Computed values

formula	space group	case	method	remark	result	expt.
HfSnTe4	I-4	-	GGA-PBE	-	crystallographic density Dx 5.435 g cm⁻³; nearest-neighbor distance averaged over all atoms 2.761 Å; cell parameter a 6.495 Å; c-axis length 11.70 Å; average Te-site bond length (2 nearest neighbors) 2.784 Å	-
CsAgH2	R-3m	-	GGA-PBEsol	-	crystallographic density Dx 6.139 g cm⁻³; nearest-neighbor distance averaged over all atoms 2.406 Å; cell parameter a 3.469 Å; c-axis length 18.91 Å; average Ag-site bond length (6 nearest neighbors) 2.214 Å	-
TiTaRu4	F-43m, cubic	-	GGA-PBE	-	crystallographic density Dx 11.35 g cm⁻³; nearest-neighbor distance averaged over all atoms 2.680 Å; cell parameter a 7.182 Å; average Ru-site bond length (6 nearest neighbors) 2.539 Å	-
CdPbSe2	P-4m2	-	GGA-PBEsol	-	crystallographic density Dx 5.952 g cm⁻³; nearest-neighbor distance averaged over all atoms 2.727 Å; cell parameter a 4.491 Å; c-axis length 6.605 Å; average Pb-site bond length (4 nearest neighbors) 2.925 Å	-
WTeMoO9	P-3m1	P-3m1 order with 0% unlike pairs	GGA-PBEsol	-	crystallographic density Dx 5.646 g cm⁻³; nearest-neighbor distance averaged over all atoms 1.889 Å; cell parameter a 5.349 Å; c-axis length 13.09 Å	-
HfNbSi2O8	P-4m2	-	GGA-PBE	-	crystallographic density Dx 6.119 g cm⁻³; nearest-neighbor distance averaged over all atoms 1.883 Å; cell parameter a 3.367 Å; c-axis length 10.90 Å; average Si-site bond length (4 nearest neighbors) 1.845 Å	-
PbSn	R-3m, rhombohedral	-	GGA-PBEsol	-	crystallographic density Dx 9.616 g cm⁻³; nearest-neighbor distance averaged over all atoms 3.403 Å; cell parameter a 3.403 Å; c-axis length 16.84 Å; closest interatomic contact involving lead 3.403 Å	-
ordered Sc0.5In0.5N	P-3m1, trigonal	-	GGA-PBEsol	-	crystallographic density Dx 6.584 g cm⁻³; nearest-neighbor distance averaged over all atoms 2.270 Å; cell parameter a 3.229 Å; c-axis length 15.73 Å	-
Sr2MgWO6	Fm-3m	-	r²SCAN	-	crystallographic density Dx 6.406 g cm⁻³; nearest-neighbor distance averaged over all atoms 2.109 Å; cell parameter a 7.921 Å; average Sr-site bond length (12 nearest neighbors) 2.801 Å	-
ordered Cd0.25Zn0.5Hg0.25Se0.5Te0.5	Cmm2, orthorhombic	-	r²SCAN	-	crystallographic density Dx 6.186 g cm⁻³; nearest-neighbor distance averaged over all atoms 2.585 Å; cell parameter a 8.587 Å; lattice parameter b 8.689 Å; c-axis length 6.166 Å; average Hg-site bond length (4 nearest neighbors) 2.751 Å	-
ZrCr2MoN4	P-3m1, trigonal	ordering with P3m1 symmetry, 25% of pairs unlike	GGA-PBEsol	doubtful: the run may have ended in a false, metastable or unconverged electronic or spin state	crystallographic density Dx 7.718 g cm⁻³; nearest-neighbor distance averaged over all atoms 2.071 Å	-
NaAl2P	P6_222, hexagonal	-	GGA-PBE	-	crystallographic density Dx 2.103 g cm⁻³; nearest-neighbor distance averaged over all atoms 2.627 Å; cell parameter a 5.975 Å; c-axis length 8.269 Å; average Na-site bond length (12 nearest neighbors) 3.312 Å	-
NaCl-type TiB	-	-	GGA-PBEsol	-	crystallographic density Dx 4.305 g cm⁻³; nearest-neighbor distance averaged over all atoms 2.245 Å; cell parameter a 4.490 Å; average B-site bond length (6 nearest neighbors) 2.245 Å	TiB (Pnma): density = 4.56 g/cm³
PdAuCu2Sn2	Cmcm, orthorhombic	-	GGA-PBE	-	crystallographic density Dx 10.30 g cm⁻³; nearest-neighbor distance averaged over all atoms 2.694 Å; cell parameter a 5.676 Å; lattice parameter b 13.33 Å; c-axis length 5.692 Å	-
calcite-type AlBO3	R-3c, rhombohedral	-	GGA-PBEsol	-	crystallographic density Dx 3.587 g cm⁻³; nearest-neighbor distance averaged over all atoms 1.492 Å; cell parameter a 4.477 Å; c-axis length 13.72 Å; average Al-site bond length (6 nearest neighbors) 1.926 Å	a = 4.464, c = 13.745 Å (diffraction)
ZrSi	Cmcm, orthorhombic	-	GGA-PBE	-	crystallographic density Dx 4.790 g cm⁻³; nearest-neighbor distance averaged over all atoms 2.753 Å; cell parameter a 3.740 Å; lattice parameter b 6.471 Å; c-axis length 6.836 Å; average Zr-site bond length (10 nearest neighbors) 3.083 Å	a = 3.752, b = 9.9, c = 3.749 Å (powder, Debye-Scherrer X-ray diffraction, on the paper's own axes); ZrSi (B27 orthorhombic, Pnma): density = 5.56 g/cm³
NaInCl4	R-3m, rhombohedral	-	GGA-PBE	-	crystallographic density Dx 3.090 g cm⁻³; nearest-neighbor distance averaged over all atoms 2.678 Å; cell parameter a 4.999 Å; c-axis length 20.83 Å; mean radius of the first coordination shell around the chlorine site 3.069 Å	-
ordered Cs0.5Rb1.5HBr	I4/mmm, tetragonal	-	GGA-PBE	-	crystallographic density Dx 2.882 g cm⁻³; nearest-neighbor distance averaged over all atoms 3.378 Å; cell parameter a 6.774 Å; c-axis length 13.84 Å; average H-site bond length (6 nearest neighbors) 3.411 Å	-
YGa4N5	C2/m, monoclinic	-	r²SCAN	-	crystallographic density Dx 6.883 g cm⁻³; nearest-neighbor distance averaged over all atoms 2.064 Å; cell parameter a 10.20 Å; lattice parameter b 3.103 Å; c-axis length 7.636 Å; β (conventional cell) 119.1 degrees	-
IrS2	Pnnm, orthorhombic	-	GGA-PBEsol	-	crystallographic density Dx 8.719 g cm⁻³; nearest-neighbor distance averaged over all atoms 2.341 Å; cell parameter a 4.784 Å; lattice parameter b 5.627 Å; c-axis length 3.627 Å; average Ir-site bond length (6 nearest neighbors) 2.344 Å	IrS2 (Pnma): density = 8.43 g/cm³ (300 K)
Ag3Ga3Se5Te	Cm, monoclinic	-	PBE+D3(BJ)	-	crystallographic density Dx 5.973 g cm⁻³; nearest-neighbor distance averaged over all atoms 2.465 Å; cell parameter a 15.09 Å; lattice parameter b 4.061 Å; c-axis length 10.11 Å; β (conventional cell) 108.8 degrees	-
Ca2CuO3	Immm, orthorhombic	-	GGA-PBEsol	-	crystallographic density Dx 4.346 g cm⁻³; nearest-neighbor distance averaged over all atoms 2.035 Å; cell parameter a 3.228 Å; lattice parameter b 3.780 Å; c-axis length 12.01 Å; average Ca-site bond length (7 nearest neighbors) 2.438 Å	density = 4.28 g/cm³ (single crystal, directly measured density), a = 3.259, b = 3.779, c = 12.239 Å (diffraction, on the paper's own axes)
ordered Cs0.5K0.5PbI3	P4/mmm, tetragonal	-	GGA-PBEsol	-	crystallographic density Dx 4.588 g cm⁻³; nearest-neighbor distance averaged over all atoms 3.377 Å; cell parameter a 6.248 Å; c-axis length 12.50 Å; average K-site bond length (12 nearest neighbors) 4.389 Å	-
Zn5HgTe6	P3m1, trigonal	-	GGA-PBE	-	crystallographic density Dx 5.826 g cm⁻³; nearest-neighbor distance averaged over all atoms 2.695 Å; cell parameter a 4.412 Å; c-axis length 21.86 Å; average Zn-site bond length (4 nearest neighbors) 2.692 Å	-
WP	P6_3mc, hexagonal	-	GGA-PBEsol	-	crystallographic density Dx 11.27 g cm⁻³; nearest-neighbor distance averaged over all atoms 2.389 Å; cell parameter a 2.994 Å; c-axis length 8.150 Å; closest interatomic contact involving tungsten 2.389 Å	WP (Pnma): density = 12.365 g/cm³ (X-ray)
cubic BaTiO3	-	-1.6% equibiaxial strain in (001)	GGA-PBEsol	-	crystallographic density Dx 6.309 g cm⁻³; nearest-neighbor distance averaged over all atoms 2.127 Å; shortest bond length from Ba to its first coordination sphere 2.764 Å; distance from barium to the furthest atom in its first coordination sphere 2.803 Å; relative change in the (001) interplanar spacing 1.156 %	unstrained BaTiO3 (cubic, Pm-3m): density = 6.02 g/cm³
La2CoHfO6	P4/mmm, tetragonal	-	GGA-PBEsol	-	crystallographic density Dx 8.174 g cm⁻³; nearest-neighbor distance averaged over all atoms 2.080 Å; cell parameter a 3.980 Å; c-axis length 7.838 Å; average Hf-site bond length (6 nearest neighbors) 2.006 Å	-
HfSn3O8	Pmmm, orthorhombic	-	GGA-PBE	-	crystallographic density Dx 7.248 g cm⁻³; nearest-neighbor distance averaged over all atoms 2.092 Å; cell parameter a 3.232 Å; lattice parameter b 6.840 Å; c-axis length 6.867 Å; average Sn-site bond length (6 nearest neighbors) 2.095 Å	-
Co4HfZrNi4	Cmmm	-	GGA-PBEsol	-	crystallographic density Dx 9.531 g cm⁻³; nearest-neighbor distance averaged over all atoms 2.382 Å; cell parameter a 4.839 Å; lattice parameter b 11.00 Å; c-axis length 4.845 Å; average Ni-site bond length (5 nearest neighbors) 2.337 Å	-
cuprite Cu2O	-	uniaxially strained by +0.75% along [001]	GGA-PBE	-	crystallographic density Dx 5.885 g cm⁻³; nearest-neighbor distance averaged over all atoms 1.872 Å; shortest bond length from O to its first coordination sphere 1.872 Å; distance from oxygen to the furthest atom in its first coordination sphere 1.872 Å; average transverse strain -0.347 %	unstrained Cu2O (cubic, Pn-3m): density = 6 g/cm³ (298 K)
WCu	P4/nmm, tetragonal	-	r²SCAN	-	crystallographic density Dx 14.61 g cm⁻³; nearest-neighbor distance averaged over all atoms 2.581 Å; cell parameter a 3.187 Å; c-axis length 5.535 Å; average W-site bond length (14 nearest neighbors) 2.834 Å	-
Al2TaSbO8	P2, monoclinic	-	r²SCAN	-	crystallographic density Dx 6.705 g cm⁻³; nearest-neighbor distance averaged over all atoms 1.897 Å; cell parameter a 4.519 Å; lattice parameter b 5.436 Å; c-axis length 4.887 Å; β (conventional cell) 91.50 degrees	-